Q: What does LAK give for L12 TaCo<sub>3</sub> in Pm-3m?
A: The average volume per atom is 12.2 Å³ per atom.
Measurements on it find a volume of 12.36 Å³/atom (diffraction).